{"formula": "Pb2O3", "sg": "R3c", "xc": "hybrid DFT (HSE06)", "calculated lowest direct bandgap [eV]": 1.88, "calculated energy gap including spin-orbit interaction [eV]": 1.19, "volumetric mass density [g/cm3]": 10.08, "energy above the lowest-energy combination of other phases [meV per atom]": 76, "experimental value": "Pb2O3 (P21/c): density = 10.05 g/cm³ (298 K)"}
{"formula": "Li2Pb3Cl8", "sg": "No. 12", "case": "spin-restricted", "xc": "HSEsol", "calculated lowest direct bandgap [eV]": 4.22, "volumetric mass density [g/cm3]": 4.19}
{"formula": "Sr3Ti2Ta2O12", "sg": "No. 224", "xc": "hybrid DFT (HSE06)", "calculated lowest direct bandgap [eV]": 3.53, "volumetric mass density [g/cm3]": 6.26, "energy above the lowest-energy combination of other phases [meV per atom]": 32}
{"formula": "Cu2MgSiSe2S2", "sg": "C2", "xc": "hybrid DFT (HSE06)", "calculated lowest direct bandgap [eV]": 2.49}
{"formula": "CsK3Mg4F12", "sg": "Cmcm", "xc": "hybrid DFT (HSE06)", "calculated lowest direct bandgap [eV]": 8.71}
{"formula": "chalcopyrite ZnSnAs2", "sg": "I-42d", "xc": "hybrid DFT (HSE06)", "calculated lowest direct bandgap [eV]": 0.69, "calculated energy gap including spin-orbit interaction [eV]": 0.57, "experimental value": "band gap = 0.7 eV (polycrystal, thermal gap from Arrhenius slope of high-temperature conductivity), band gap = 0.67 eV"}
{"formula": "Ac2GaAlO6", "sg": "P21/m", "xc": "hybrid DFT (HSE06)", "calculated lowest direct bandgap [eV]": 5.30}
{"formula": "In7Te8Cl5", "sg": "No. 1", "xc": "hybrid DFT (HSE06)", "calculated lowest direct bandgap [eV]": 1.21, "calculated energy gap including spin-orbit interaction [eV]": 1.03}
{"formula": "V2O5", "sg": "No. 11", "xc": "r2SCAN+U+rVV10", "calculated lowest direct bandgap [eV]": 2.19, "experimental value": "V2O5 (Pmmn): smallest direct gap = 2.3 eV (powder, diffuse reflectance)"}
{"formula": "scheelite-type ScVO4", "sg": "No. 88", "xc": "DFT (r2SCAN)", "calculated lowest direct bandgap [eV]": 2.77, "experimental value": "ScVO4 (I41/amd): optical gap = 3.49 eV (77 K, lowest band of the luminescence excitation spectrum)"}
{"formula": "Cs2MgTe2", "sg": "P42/mnm", "xc": "hybrid DFT (HSE06)", "calculated lowest direct bandgap [eV]": 1.90, "calculated energy gap including spin-orbit interaction [eV]": 1.81}
{"formula": "GaCrRh2O6", "sg": "No. 15", "xc": "hybrid DFT (HSE06)", "calculated lowest direct bandgap [eV]": 3.19, "volumetric mass density [g/cm3]": 7.00, "energy above the lowest-energy combination of other phases [meV per atom]": 30}
{"formula": "SrLaAlZrO6", "sg": "No. 146", "xc": "hybrid DFT (HSE06)", "calculated lowest direct bandgap [eV]": 5.95, "calculated energy gap including spin-orbit interaction [eV]": 5.77}
{"formula": "SrBi2O4", "sg": "No. 139", "xc": "hybrid DFT (HSE06)", "calculated lowest direct bandgap [eV]": 2.14}
{"formula": "KZnF3", "sg": "No. 194", "xc": "hybrid DFT (HSE06)", "calculated lowest direct bandgap [eV]": 6.71}
{"formula": "Rb2MgSnS4", "sg": "No. 121", "xc": "hybrid DFT (HSE06)", "calculated lowest direct bandgap [eV]": 3.60}
{"formula": "GaSiTe", "sg": "R-3m", "xc": "hybrid DFT (HSE06)", "calculated lowest direct bandgap [eV]": 1.66, "calculated energy gap including spin-orbit interaction [eV]": 1.19}
{"formula": "AlNbTe2I5", "sg": "C2/m", "xc": "hybrid DFT (HSE06)", "calculated lowest direct bandgap [eV]": 1.42, "calculated energy gap including spin-orbit interaction [eV]": 1.30}
{"formula": "Ca2TiO4", "sg": "Pbam", "xc": "hybrid DFT (HSE06)", "calculated lowest direct bandgap [eV]": 4.41, "volumetric mass density [g/cm3]": 3.77, "energy above the lowest-energy combination of other phases [meV per atom]": 73}
{"formula": "Hf2N2Te", "sg": "No. 137", "xc": "hybrid DFT (HSE06)", "calculated lowest direct bandgap [eV]": 2.09, "calculated energy gap including spin-orbit interaction [eV]": 1.96}
{"formula": "ullmannite-type IrSbSe", "xc": "r2SCAN+rVV10", "calculated lowest direct bandgap [eV]": 1.67}
{"formula": "BaCu2SnSe4", "sg": "No. 152", "xc": "hybrid DFT (HSE06)", "calculated lowest direct bandgap [eV]": 1.18, "experimental value": "BaCu2SnSe4 (Ama2): optical gap = 1.72 eV (roughly, at an unstated temperature)"}
{"formula": "ZnGa2SiN4", "sg": "No. 31", "xc": "hybrid DFT (HSE06)", "calculated lowest direct bandgap [eV]": 4.18, "calculated energy gap including spin-orbit interaction [eV]": 4.13}
{"formula": "Ag3TaO4", "sg": "P4122", "xc": "DFT (r2SCAN)", "calculated lowest direct bandgap [eV]": 1.48}
{"formula": "Ca6GeO8", "sg": "No. 225", "xc": "hybrid DFT (HSE06)", "calculated lowest direct bandgap [eV]": 4.38, "volumetric mass density [g/cm3]": 3.53, "energy above the lowest-energy combination of other phases [meV per atom]": 72}
{"formula": "Ag2Al4AsPS4", "sg": "Pmc21", "xc": "hybrid DFT (HSE06)", "calculated lowest direct bandgap [eV]": 2.60}
{"formula": "KCuHfTeSe2", "sg": "C2/m", "xc": "hybrid DFT (HSE06)", "calculated lowest direct bandgap [eV]": 0.49, "calculated energy gap including spin-orbit interaction [eV]": 0.40}
{"formula": "HgZn5O6", "sg": "P31m", "xc": "r2SCAN+rVV10", "calculated lowest direct bandgap [eV]": 0.32}
{"formula": "Bi12In19IrO48", "sg": "No. 148", "xc": "r2SCANh", "calculated lowest direct bandgap [eV]": 2.44, "calculated energy gap including spin-orbit interaction [eV]": 2.13, "volumetric mass density [g/cm3]": 8.06, "energy above the lowest-energy combination of other phases [meV per atom]": 104}
{"formula": "chalcopyrite MgSiAs2", "sg": "No. 122", "xc": "r2SCAN+rVV10", "calculated lowest direct bandgap [eV]": 1.45, "experimental value": "optical gap = 1.83 eV (at an unstated temperature)"}
{"formula": "Mg8Hg3Al2Se12S2", "sg": "P-4m2", "xc": "hybrid DFT (HSE06)", "calculated lowest direct bandgap [eV]": 1.62, "calculated energy gap including spin-orbit interaction [eV]": 1.59}
{"formula": "La6MoO12", "sg": "No. 148", "xc": "hybrid DFT (HSE06)", "calculated lowest direct bandgap [eV]": 3.93, "volumetric mass density [g/cm3]": 6.18, "energy above the lowest-energy combination of other phases [meV per atom]": 17}